## Y₃C₂ in R3̄m, +0.8% biaxial strain in the (11-20) plane
r2SCAN results
a: 3.651 Å
lattice constant c: 28.43 Å
density ρ: 4.437 g/cm³
average distance from each atom to its closest neighbor: 2.436 Å
d_min(C–first shell): 2.386 Å
longest C bond length in the first coordination shell: 2.656 Å

## Pd₂CdIn₅ in Amm2, at 2 GPa
r2SCAN results
a: 8.730 Å
unit-cell edge length b: 3.856 Å
lattice constant c: 9.902 Å
density ρ: 8.960 g/cm³
average distance from each atom to its closest neighbor: 2.788 Å
d_min(Cd–first shell): 2.838 Å

## CaVCrB₆ in Imm2, +1.6% biaxial strain in the (001) plane
r2SCAN results
a: 3.102 Å
unit-cell edge length b: 6.793 Å
lattice constant c: 8.208 Å
density ρ: 3.991 g/cm³
average distance from each atom to its closest neighbor: 1.969 Å
d_min(V–first shell): 2.172 Å

## stannite Cu2CdGeSe4 in I-42m
r2SCAN results
a: 5.777 Å
lattice constant c: 11.08 Å
density ρ: 5.639 g/cm³
average distance from each atom to its closest neighbor: 2.440 Å
measured: a = 5.747, c = 11.051 Å (powder X-ray diffraction), density 5.707 g/cm³ (stannite, 300 K, X-ray)

## BaSc2Te4O12 in P-1, -1.2% uniaxial strain along [100]
r2SCAN results
a: 5.574 Å
unit-cell edge length b: 7.232 Å
lattice constant c: 8.018 Å
density ρ: 4.801 g/cm³
average distance from each atom to its closest neighbor: 1.930 Å
d_min(Sc–first shell): 2.066 Å

## Rb₂CoF₄ in I4/mmm, spins ferromagnetic
PBEsol results
a: 4.094 Å
lattice constant c: 13.66 Å
density ρ: 4.435 g/cm³
average distance from each atom to its closest neighbor: 2.258 Å
measured: Rb2CoF4 (K2NiF4 type, I4/mmm): a = 4.135, c = 13.67 Å

## NaTlO in Pmmn
PBEsol results
a: 3.436 Å
unit-cell edge length b: 4.572 Å
lattice constant c: 7.429 Å
density ρ: 6.925 g/cm³
average distance from each atom to its closest neighbor: 2.356 Å

## Cu₂MnHfS₄ in I4̄2m, +1% biaxial strain in the (010) plane
HSE06 results
a: 7.950 Å
unit-cell edge length b: 7.797 Å
lattice constant c: 10.86 Å
density ρ: 4.823 g/cm³
average distance from each atom to its closest neighbor: 2.374 Å
d_min(Hf–first shell): 2.406 Å